DFT results

According to SevenNet-0 (machine-learned potential), Ge2SiN4 (Cc, no. 9) has a volume per atom of 10.9 Å^3/atom.

At the PET-MAD-S 1.6 (machine-learned potential) level, sodium thioarsenate (I-43m, no. 217) shows a volume per atom of 21.9 Å^3/atom.

At the DFT-r2SCAN level, FeCo (P-6m2, no. 187) (remark: doubtful) shows a volume per atom of 9.9 Å^3/atom. As measured, FeCo (Pm-3m) has a volume of 11.66 Å³/atom (diffraction).

At the EAM (force field) level, B20 AlPt shows a volume per atom of 15.3 Å^3/atom.